{"formula": "GeSSe", "sg": "Pmm2", "case": "2D sheet, 1-layer slab", "xc": "LDA", "remark": "doubtful", "ionisation energy [eV]": 4.55}
{"formula": "Pb2SSe", "sg": "Pmmm", "lab value": "PbS0.5Se0.5 (alloy, Fm-3m): band gap 0.33 eV (300 K)", "xc": "HSE06", "calculated largest energy gap near the Fermi level [eV]": 0.777, "calculated HOMO-LUMO energy gap ΔEHL [eV]": 0.777}
{"formula": "Al3BGaN5", "sg": "Cm", "xc": "PBEsol", "⟨ε∞⟩": 4.992, "mean long-wavelength refractive index": 2.234}
{"formula": "Co2MnTa", "sg": "Fm-3m", "xc": "PBEsol", "average DOS within approximately ±0.4 eV of the Fermi level [states/eV per atom]": 0.761, "spin polarisation near the Fermi level [%]": 17.37, "highest spin magnetic moment among all atomic sites [Bohr magnetons]": 3.267}
{"formula": "Ca3Mg4Ge4", "sg": "C2/m", "xc": "MS0", "average DOS within approximately ±0.4 eV of the Fermi level [states/eV per atom]": 0.136}
{"formula": "CrLi2NaO4", "sg": "I-42m", "case": "Sr substitutional on Na (SrNa), substitution level 1/4", "xc": "M06-SX", "calculated HOMO-LUMO energy gap ΔEHL [eV]": 0.000, "net magnetic moment of the simulation cell (spin only) [Bohr magnetons]": 5, "highest spin magnetic moment among all atomic sites [Bohr magnetons]": 1.561}
{"formula": "AgAuCrPd", "sg": "Pmmm", "xc": "SevenNet-l3i5 (machine-learned potential)", "bulk modulus [GPa]": 123}
{"formula": "Bi2Sb4Se3Te6", "sg": "Cm", "case": "2D sheet, 2-layer slab", "xc": "r2SCAN+D3(BJ)-ATM", "remark": "doubtful", "E_vac − E_CBM [eV]": 4.46}
{"formula": "Al3CuGa4La2", "sg": "C222", "case": "Si substitutional on Ga (SiGa) (site 2 of 3), substitution level 1/12", "xc": "HSE06", "substitution energy [eV]": 0.66}
{"formula": "In2Ga2Al3N7", "sg": "Cm", "case": "neutral Ga-on-Al antisite (site 1 of 3), 28-atom cell, from the pure elements", "xc": "PET-OMat-S (machine-learned potential)", "E_form [eV]": 1.93}
{"formula": "CTiV(11-20) surface", "sg": "R3m", "case": "t_film = 6.0 Å", "xc": "PBEsol", "work function φ [eV]": 3.27}
{"formula": "Ag5O6Pb2", "sg": "P-31m", "case": "neutral O self-interstitial (O_i), relative to the pure elements, supercell of 39 atoms", "xc": "MACE-MPA-0 (machine-learned potential)", "E_form [eV]": 0.65}
{"formula": "AlBi2O6Sc", "sg": "P21/c", "case": "Si substitutional on Bi (SiBi), substitution level 1/8", "xc": "r2SCAN", "lattice parameter a [Å]": 5.508, "unit-cell edge length b [Å]": 5.672, "lattice constant c [Å]": 9.736, "average bond length at the dopant site (8 nearest neighbors) [Å]": 2.268, "relative change in volume per atom [%]": 2.838}
{"formula": "NbPt(100) surface", "sg": "Pmma", "case": "t_film = 9.2 Å", "xc": "GAM", "average DOS within approximately ±0.2 eV of the Fermi level [states/eV per atom]": 1.118}
{"formula": "Al5CuNi2", "sg": "R3m", "case": "neutral vacant Al site (VAl) (site 2 of 5), relative to the pure elements, supercell of 32 atoms", "xc": "MACE-MPA-0 (machine-learned potential)", "E_form [eV]": 0.71}
{"formula": "Hf4ZnAlN2", "sg": "P-6m2", "case": "neutral N vacancy, 32-atom cell", "xc": "r2SCAN", "average DOS within approximately ±0.4 eV of the Fermi level [states/eV per atom]": 0.404}